orthorhombic yttrium niobate (Imm2)
functional: GGA-PBEsol
remark: doubtful: it includes the strain energy of another functional's geometry
formation energy from the elements: -3.1 eV per atom

CsAgP2S6 (Imm2)
functional: GGA-PBE
remark: doubtful: it includes the strain energy of another functional's geometry
formation energy from the elements: -0.4 eV per atom

rhombohedral barium disilicide (R-3m)
functional: GGA-PBEsol
formation energy from the elements: -0.4 eV per atom
lab value: BaSi2 (Pnma): formation enthalpy -140 kJ/mol, or -0.484 eV/atom (powder, Knudsen effusion vapour pressures)

rhombohedral LaNi₂Si (R-3m)
functional: GGA-PBE
formation energy from the elements: -0.6 eV per atom

orthorhombic Al₅Ti₂W (Pmm2)
functional: rev-vdW-DF2
remark: doubtful: it includes the strain energy of another functional's geometry
formation energy from the elements: -0.3 eV per atom

W2S3Se (P3m1)
functional: LDA
remark: doubtful: it includes the strain energy of another functional's geometry
formation energy from the elements: -0.9 eV per atom

hexagonal AgAl₂Cu (P-6m2)
functional: LDA
formation energy from the elements: -0.1 eV per atom

trigonal CsI₂Rb (P-3m1)
functional: MACE-MPA-0 (machine-learned potential)
formation energy from the elements: -1.6 eV per atom